First-principles data

compound	space group	case	method	remark	result	experimental value
rubidium sulfide Rb2S2	P-62m	(11-21)-oriented surface	r2SCAN+rVV10	-	surface energy 0.37 J/m^2	-
orthorhombic ZnGeN2	Pna21	-	derived from AMSET without the carriers' screening of phonons (r2SCAN's bands fitted to HSE06's, with spin-orbit coupling), and from the phonons' Boltzmann equation (r2SCAN+rVV10)	-	dimensionless figure of merit at 600 K, optimized over hole concentration, with the phonon thermal conductivity scaled from 300 K 0.0199	-
zirconium aluminum oxide Zr3AlO	Pm-3m	(111)-oriented surface	r2SCAN	-	surface energy 1.46 J/m^2	-
tin silicide SnSi3	P-4m2	(101)-oriented surface	r2SCAN	may be polar	surface energy 1.12 J/m^2	-
ZrGe4O10	P-1	-	r2SCAN	-	magnetic moment per atom 0.00 μB per atom	-
Co2Te3O8	C2/c	-	r2SCAN+U	-	bulk modulus B 53 GPa	bulk modulus 40 GPa (powder, synchrotron X-ray diffraction in neon)
TiNbSbO6	Cc	-	DD-r2SCANH with spin-orbit coupling	-	minimum direct energy gap less the fundamental gap with the dielectric-dependent hybrid DD-r²SCANH 0.02 eV	-
Y2O2(O2)	C2/m	-	r2SCANh	-	calculated smallest valence-to-conduction band separation at the same k-point 5.59 eV; calculated SOC-corrected band gap 5.40 eV; volumetric mass density 5.23 g/cm3; decomposition energy ΔEd (compound minus competing phases) 7 meV per atom	-
SrGeSe2	Pmc21	-	strained cells' levels (r2SCAN, without spin-orbit coupling)	-	deformation potential constant E1 for electrons 2.3 eV	-
intermetallic AcAg4Tl	F-43m	-	r2SCAN	-	magnetic moment per atom 0.00 μB per atom	-
lutetium cobalt germanide Lu2CoGe6	C2/m	-	PBEsol	-	electron-phonon resistivity at 300 K 57.7 μΩ cm	-
Ag7Te3S	R3m	-	r2SCAN+rVV10	-	V/N 23.3 Å3/atom	-